DFT results

Task: estimate the HSE06 hybrid DFT result for CaRuC in P4/nmm (at 4.5 GPa).
Answer: density of states N(E) averaged over approximately EF ± 0.2 eV 0.240 states/eV per atom

Q: What does DFT (PBEsol) give for TaFePb2O6 in P4/mmm (-3.6% biaxial strain in the (110) plane) (remark: not the ground state)?
A: The density of states N(E) averaged over approximately EF ± 0.2 eV is 0.329 states/eV per atom, the DOS spin polarization near EF is -60.77 % and the largest on-site spin moment is 2.381 Bohr magnetons.
In the lab, unstrained TaFePb2O6 (alloy, R3m) shows an ordered moment of 3.08 μB (for Fe, 10 K, neutron powder diffraction).